Simulation summary

Measurements on SnF4 (I4/mmm) find a volume of 13.01 Å³/atom (diffraction). According to DFT-LDA, tin tetrafluoride (SnF4) (I4/mmm, tetragonal) has a volume of 12 Å3/atom.